Experimentally, Zn2CaP2 (P-3m1) has an ionisation energy of 5 eV (powder, photoelectron yield spectroscopy). According to r²SCAN+rVV10, a (10-11) slab of Zn2CaP2 (space group P-3m1, no. 164) has an ionisation energy of 4.03 eV.